Computed values

trigonal Ga3PAs2 (#156)
functional: PBE+D4
volume: 22.0 Å³/atom

anti-La2O3-type Mg3Sb2, -0.75% biaxial strain in the (0001) plane
functional: DFT-r2SCAN
strain normal to the (0001) plane: 0.369 %

orthorhombic Ta2LiRbO6 (#38)
functional: DFT-r2SCAN
calculated band gap: 2.95 eV

orthorhombic AlB5P6 (#38)
functional: DFT (LDA)
formation energy: 0.14 eV/atom

orthorhombic Al3B5N8 (#25), at 0.5 GPa
functional: rev-vdW-DF2
longest distance from B to its first shell of neighbours: 1.609 Å
change in volume: -1.374 %

orthorhombic NbW (#65)
functional: DFT-r2SCAN
transverse speed of sound in a polycrystal: 2.299 km/s
elastic Debye temperature: 301.2 K

rhombohedral Fe2RuBiO6 (#146)
functional: DFT-HSE06
net magnetic moment: 0.10 μB/atom

TaWGe2Si2 (Cm)
functional: DFT-PBEsol
density of states at the Fermi level: 0.247 states/eV per atom

GeTe, 2D sheet, -0.5% biaxial strain in its plane
functional: DFT-PBEsol
mean distance to the nearest neighbour: 2.697 Å
height between the outermost atoms: 3.053 Å
shortest distance from Te to its first shell of neighbours: 2.697 Å
longest distance from Te to its first shell of neighbours: 3.073 Å

monoclinic CrTa2Zn2O8 (#15)
functional: PBE+U
volume: 12.0 Å³/atom

Pb2ZrTiO6 (P4mm), -2% biaxial strain in the (001) plane
functional: DFT-HSE06
calculated smallest direct gap: 3.832 eV

orthorhombic W2TaTi (#47)
functional: LAK
remark: doubtful: it includes the strain energy of another functional's geometry
formation energy: 0.08 eV/atom

tetragonal Ge3Si (#115), -3% biaxial strain in the (100) plane
functional: GFN1-xTB (tight binding)
lowest optical phonon at the zone centre (negative if imaginary): 64.64 cm⁻¹

tetragonal Ni3IrSi8 (#123)
functional: TPSS
remark: doubtful: it includes the strain energy of another functional's geometry
formation energy: -0.39 eV/atom

monoclinic Ge3Si3N8 (#5), -1.5% uniaxial strain along [001]
functional: PET-OMat-S (machine-learned potential)
energy relative to the unstrained cell: 1.493 meV/atom
uniaxial stress, positive in tension: -3.019 GPa

orthorhombic Mg2LiNaF6 (#38), +1% biaxial strain in the (100) plane
functional: PET-OMat-S (machine-learned potential)
volume: 11.2 Å³/atom

hexagonal CrY7Nd3Mg3 (#194)
functional: DFT-PBE
lattice constant a: 9.751 Å
lattice constant c: 10.24 Å

tetragonal TaTiC2 (#123)
functional: MACE-MPA-0 (machine-learned potential)
volume: 10.7 Å³/atom

rhombohedral SnCu2GeO6 (#146)
functional: PET-OMat-S (machine-learned potential)
lowest optical phonon at the zone centre (negative if imaginary): 106.7 cm⁻¹

rutile SnO2
functional: CHGNet 0.3.0 (machine-learned potential)
shear modulus (Hill average): 55.27 GPa
Young's modulus (Hill average): 147.4 GPa
elastic constant C11: 171.4 GPa
elastic constant C12: 132.0 GPa
elastic constant C13: 112.3 GPa
elastic constant C33: 296.0 GPa
experimental value: shear modulus = 98 GPa (polycrystal, ultrasonic), Young's modulus = 230 GPa (typical, dense ceramic), C11 = 261.7 GPa (cassiterite (rutile structure), 298 K), C12 = 177.2 GPa (cassiterite (rutile structure), 298 K), C13 = 155.5 GPa (single crystal), C33 = 449.6 GPa (cassiterite (rutile structure), 298 K)

tetragonal Al3IrCoNi (#99)
functional: DFT-PBEsol
density of states within about 0.2 eV of the Fermi level: 0.395 states/eV per atom
spin polarisation near the Fermi level: 19.40 %
largest spin moment on one atom: 0.475 μB

monoclinic RhSr4SbO8 (#12), +0.75% uniaxial strain along [010]
functional: DFT-PBEsol
energy relative to the unstrained cell: 0.559 meV/atom
uniaxial stress, positive in tension: 1.664 GPa

orthorhombic GaSc4Y3N8 (#47), -2% uniaxial strain along [100]
functional: PET-MAD-S 1.6 (machine-learned potential)
volume: 12.3 Å³/atom

tetragonal Sn3CGe2 (#119)
functional: DFT (LDA)
density of states within about 0.2 eV of the Fermi level: 0.138 states/eV per atom
shear modulus (Hill average): 36.07 GPa
Young's modulus (Hill average): 92.30 GPa
elastic constant C11: 118.3 GPa
elastic constant C12: 40.98 GPa
elastic constant C13: 50.62 GPa

cubic CdLi6Cl8 (#225)
functional: DFT-PBEsol
formation energy: -1.73 eV/atom

rock-salt HfN (#225)
functional: AM05
volume: 11.3 Å³/atom
experimental value: volume = 11.53 Å³/atom (diffraction)

laffittite (HgAgAsS3), +1% biaxial strain in the (001) plane, other dimensions held
functional: DFT-PBE
hole mass (harmonic mean over directions): 1.236 m_e
energy relative to the unstrained cell: 0.914 meV/atom
mean in-plane stress, positive in tension: 0.820 GPa

orthorhombic ZrHfPb2O6 (#25), on the lattice of Pb2HfTiO6
functional: DFT-PBE
mean electron effective mass: 0.32 m_e

4H-SiC (P63mc), +1.5% biaxial strain in the (0001) plane, other dimensions held
functional: GFN1-xTB (tight binding)
energy relative to the unstrained cell: 7.992 meV/atom
mean in-plane stress, positive in tension: 7.328 GPa

HfZr2TiSi4 (Pm)
functional: DFT-r2SCAN
lattice constant a: 6.861 Å
lattice constant b: 3.747 Å
lattice constant c: 10.44 Å
density: 6.449 g/cm³
mean distance to the nearest neighbour: 2.557 Å
β of the conventional cell: 90.09 °

cubic TlMgSc2 (#225), on the lattice of Li2MgTl
functional: DFT-PBEsol
lowest optical phonon at the zone centre (negative if imaginary): 170.1 cm⁻¹

reidite (ZrSiO4), -1% biaxial strain in the (100) plane
functional: DFT-PBEsol
static dielectric constant: 15.5
experimental value: unstrained ZrSiO4 (zircon, I41/amd): static permittivity = 12 (293 K)